Calculated properties

Sc<sub>3</sub>Ti<sub>2</sub>B<sub>4</sub>C<sub>2</sub>H<sub>2</sub> in R-3m, no. 166; r2SCAN meta-GGA; volume 9.8 Å³ per atom
LiVF6 in R3; r²SCAN+U+rVV10; shear modulus 10 GPa; Young's modulus 25 GPa
Ga<sub>2</sub>NiCoTh in P4/nmm, no. 129; r2SCAN meta-GGA; shear modulus 41 GPa; Young's modulus 110 GPa
Zn<sub>6</sub>Pd<sub>38</sub>As in Amm2, no. 38; r2SCAN meta-GGA; density 11.20 g/cm³; energy above competing phases 33 meV/atom; cohesive energy 3.92 eV/atom; states at Fermi level 0.99 per eV per atom
Hf3Ni4Si4 in Immm, (011) surface, no spin; r2SCAN meta-GGA; surface energy 2.46 J/m²
Cu<sub>4</sub>ZrLi in F-43m, no. 216; r2SCAN meta-GGA; shear modulus 53 GPa; Young's modulus 140 GPa
Zr<sub>2</sub>Y<sub>2</sub>CsN<sub>5</sub> in R-3m, no. 166; r2SCAN meta-GGA; volume 15.3 Å³ per atom
Pt<sub>5</sub>Pr in P6/mmm, no. 191; r2SCAN meta-GGA (remark: 4f moments left out); magnetic moment 0.00 μB per atom
MgCdHf2N4 in P2/c, (121) surface; r2SCAN meta-GGA; surface energy 1.17 J/m²
PdKRbTeO<sub>5</sub> in P2<sub>1</sub>/m, no. 11; r2SCAN meta-GGA; shear modulus 27 GPa; Young's modulus 73 GPa
Ta<sub>4</sub>In<sub>2</sub>O<sub>11</sub> in R-3c, no. 167, (10-14)-oriented surface; r2SCAN meta-GGA; surface energy 0.76 J/m²
TbB<sub>3</sub>O<sub>6</sub> (terbium metaborate) in C2/c, no. 15; r2SCAN meta-GGA (remark: 4f moments left out); magnetic moment 0.00 μB per atom
FeAl (iron monoaluminide) in Imma, no. 74; r2SCAN meta-GGA; largest atomic moment 2.38 μB; magnetisation 0.00 T; size of the spin polarisation at Fermi level 0.00 %; lead of parallel spins over the best other order -41.9 meV per magnetic atom; vs measured: FeAl (Pm-3m): ordered moment = 0 μB (for Fe)
Ga<sub>3</sub>Ni<sub>8</sub>LiO<sub>16</sub> in Pm, no. 6; r2SCAN meta-GGA; shear modulus 69 GPa; Young's modulus 186 GPa
FeCoSi2 in P21, (410) surface; r2SCAN meta-GGA; surface energy 2.22 J/m²
Cs5Sr2Ta2O8F3 in R-3m; PBE0; volume 25.4 Å³ per atom